[PET-OMat-S (machine-learned potential)] HfTeSe [C2/m] (remark: doubtful: it includes the strain energy of another functional's geometry): ΔH_mix relative to HfSe₂ (P3̄m1) and HfTe₂ (P3̄m1) = 1.176 meV atom⁻¹
[LMBJ] K₅AgO₂Po [P4/mmm] (remark: doubtful): harmonic mean of the directional hole effective masses = 2.721 m_e
[DFT (r2SCAN)] W₃VN₄ [P3m1]: density of electronic states g(E) within roughly 0.2 eV on either side of the Fermi level = 0.609 states/eV per atom, spin polarisation near the Fermi level = 27.32 %, largest on-site spin moment = 0.881 Bohr magnetons
[PET-OMAD-S (machine-learned potential)] InGa₂Al₃Sb₆ [Pmm2]: lowest zone-centre optic mode frequency (negative when imaginary) = 37.98 cm⁻¹, mean κ_lat (T = 300 K) = 11.40 W/(m K), mean phonon thermal conductivity κ_ph at 300 K, excluding phonon-isotope scattering = 11.50 W/(m K)
[DFT (r2SCAN)] ordered AgTe₀.₂₅S₁.₇₅ [P1]: mean atomic volume = 23 A^3/atom
[DFT-PBEsol] hexagonal PtSn: mean atomic volume = 20 A^3/atom [expt.: volume 19.91 Å³/atom (diffraction)]
[DFT (LDA)] Re₃Ag [Cmmm]: density of electronic states g(E) within roughly 0.2 eV on either side of the Fermi level = 0.741 states/eV per atom, average electron speed at the Fermi level = 5.621 10⁵ m/s
[PET-OMAD-S (machine-learned potential)] RuW₃O₈ [Immm] (remark: doubtful: the cell and its end members may not have kept one structure): ΔH_mix relative to RuO₂ (P42/mnm) and WO₂ (P42/mnm) = -75.41 meV atom⁻¹